Sr₂CuIn₃ (No. 8)
functional: r2SCAN
volume per atom: 27 A^3/atom

rock-salt MgS (Fm-3m)
functional: r2SCAN+rVV10
volume per atom: 17 A^3/atom
experimental value: volume 17.61 Å³/atom (diffraction)

Na₂Zn₂Si₂O₇ (No. 20)
functional: r2SCAN
volume per atom: 12 A^3/atom

orthorhombic SiSe₂
functional: r2SCAN+rVV10
volume per atom: 28 A^3/atom
experimental value: volume 28.28 Å³/atom (diffraction)

K2GeTe4 (P21/c)
functional: r2SCAN+rVV10
volume per atom: 37 A^3/atom
experimental value: volume 37.42 Å³/atom (diffraction)

rock-salt PbTe (No. 225)
functional: r2SCAN+rVV10
volume per atom: 34 A^3/atom
experimental value: volume 33.90 Å³/atom (diffraction)

Sr2SnS4 (Ama2)
functional: r2SCAN
volume per atom: 27 A^3/atom
experimental value: volume 26.61 Å³/atom (diffraction)

SrMn₄O₈ (No. 12)
functional: r2SCAN
volume per atom: 14 A^3/atom

Li₂TiN₂ (No. 164)
functional: r2SCAN
volume per atom: 9 A^3/atom

DyV₂Ga₄ (No. 139)
functional: r2SCAN
volume per atom: 17 A^3/atom

RbV₅Se₈ (No. 12)
functional: r2SCAN+rVV10
volume per atom: 21 A^3/atom

TlCu(CO₃)(OH) (No. 176)
functional: r2SCAN+rVV10
volume per atom: 13 A^3/atom